DFT results

compound & symmetry & system & method & remark & result & measured \\
\hline
ZnNi$_{2}$Sc$_{2}$ & Immm, #71 & - & MS-PBEl & - & near-Fermi-level density of states (DOS, window half-width ≈ 0.2 eV) 0.605 states/eV per atom & - \\
CdInLa$_{2}$ & P4/mmm, #123 & - & TM & - & volume 29.6 A^3/atom & - \\
PbSn$_{7}$Ir$_{4}$ & P$\bar{4}$3m, #215 & - & PBEsol & - & isotropic shear modulus μ (Hill approximation) 37.65 GPa; VRH-averaged elastic modulus E 102.4 GPa; maximum zone-centre vibrational frequency of the computational cell 180.9 cm^-1; alloy formation enthalpy from the Fm$\bar{3}$m parent compounds IrSn$_{2}$ and IrPb$_{2}$ 6.385 meV/atom; ν$_{VRH}$ 0.360; polycrystalline longitudinal elastic wave velocity v$_{l}$ 3.864 km/s & - \\
W$_{3}$B$_{2}$ & P4/mbm, #127 & - & r²SCAN & - & phonon-limited basal-plane resistivity at room temperature 19.47 uOhm cm; ρ$_{ph}$(300 K) along c 27.14 uOhm cm; EPC constant λ 0.723; conduction-electron mean free path at room temperature 4.828 nm & - \\
CuRh$_{2}$W & I4/mmm, #139 & - & r²SCAN & - & calculated energy band gap 0.00 eV & - \\
Co7Ge & Fm-3m & - & MACE-MPA-0 (machine-learned potential) & - & min. optical phonon freq. at Γ (imag. as negative) 104.7 cm^-1 & - \\
B$_{2}$PSb & R3m, #160 & +1.5% [0001] uniaxial strain & PET-OMat-S+D3(BJ) (machine-learned potential) & - & lattice thermal conductivity (κ$_{xx}$ + κ$_{yy}$ + κ$_{zz}$)/3 at room temperature 103.6 W/mK; κ$_{lat}$ ⊥ c at room temperature 135.2 W/mK; average lattice thermal conductivity of the isotopically pure crystal at room temperature 120.9 W/mK & - \\
SrO & P63/mmc & - & PBEsol & without LO-TO splitting & highest-frequency Γ mode without LO–TO splitting 470 cm^-1 & SrO (Fm-3m): highest zone-centre phonon 224 cm⁻¹ \\
AlB3P2Bi2 & Cmm2 & - & LDA & - & near-Fermi-level density of states (DOS, window half-width ≈ 0.2 eV) 0.297 states/eV per atom & - \\
ScTlTe$_{2}$ & R3m, #160 & - & HSE06 & - & calculated min. direct gap 1.470 eV & - \\
ordered In$_{0.5}$Ga$_{0.5}$P & P3m1, #156 & at 1 gigapascals & PET-OMat-S+D3(BJ) (machine-learned potential) & - & lattice thermal conductivity (κ$_{xx}$ + κ$_{yy}$ + κ$_{zz}$)/3 at room temperature 38.03 W/mK; κ$_{lat}$ ⊥ c at room temperature 40.10 W/mK; lattice thermal conductivity parallel to c (300 K) 33.88 W/mK; average lattice thermal conductivity of the isotopically pure crystal at room temperature 39.17 W/mK & - \\
Mg$_{3}$BN$_{3}$ & P4/mmm, #123 & at 4 gigapascals & PBEsol & - & volume 10.3 A^3/atom & Mg3BN3 (P63/mmc) at ambient pressure: volume 12.46 Å³/atom (diffraction) \\